How well do first-principles methods describe CsMnPO3F3 (P21)?

Volume. Calculations give 15.84 Å³/atom with r²SCAN+U. Measurements give 15.68 Å³/atom (100 K, diffraction).